With GGA-PBEsol, we obtain for PbSi6CGe6 in R3m an E_f of 0.31 eV per atom. Calculations on Cr2Mo5 in C2/m with HSE yield an E_f of 0.36 eV per atom. Experiment gives NbB2 (P6/mmm) a formation enthalpy of -198 kJ/mol, or -0.683 eV/atom (298 K, calorimetry). With PET-OMat-S (machine-learned potential), we obtain for AlB2-type niobium diboride an E_f of -0.69 eV per atom. With OFR2, we obtain for Ag₂ZnAlTe₄ in Aem2 (remark: doubtful: it includes the strain energy of another functional's geometry) an E_f of -0.27 eV per atom. With GGA-PBEsol, we obtain for ordered RuSi₀.₅Ge₀.₅ in P3m1 an E_f of -0.48 eV per atom. Calculations on Co₅NiSe₈ in F4̄3m with GGA-PBEsol yield an E_f of -0.37 eV per atom. With RPA@r2SCAN, we obtain for VMo₂ in P2₁/m an E_f of -0.10 eV per atom. Calculations on SnCl₂F in I4/mmm with PBEsol+D3(BJ) (remark: doubtful: it includes the strain energy of another functional's geometry) yield an E_f of -1.46 eV per atom. With mBEEF, we obtain for HfTiIr2Co2Ga2 in P-4m2 (remark: doubtful: it includes the strain energy of another functional's geometry) an E_f of -0.81 eV per atom. Calculations on Na2SrMnP2O8 in P-3m1 with revTPSS (remark: doubtful: it includes the strain energy of another functional's geometry) yield an E_f of -2.34 eV per atom. Calculations on CaInSn₄ in Immm with MACE-MPA-0 (machine-learned potential) (remark: doubtful: it relaxed to a cell whose proportions differ from the given one's by over 8%) yield an E_f of -0.23 eV per atom. Calculations on Li₃AgY₄Se₈ in P3̄m1 with GGA-PBEsol yield an E_f of -1.57 eV per atom. Calculations on In₃AlN₂P₂ in Pmm2 with r²SCAN yield an E_f of -0.26 eV per atom. Calculations on CdFeRh₄Al₂ in P4/mmm with GGA-PBEsol yield an E_f of -0.55 eV per atom. With HSE, we obtain for TiMoNiAl5 in P2 (remark: doubtful: it includes the strain energy of another functional's geometry) an E_f of -0.36 eV per atom. With r²SCAN, we obtain for MgAsP in Pna21 an E_f of -0.42 eV per atom.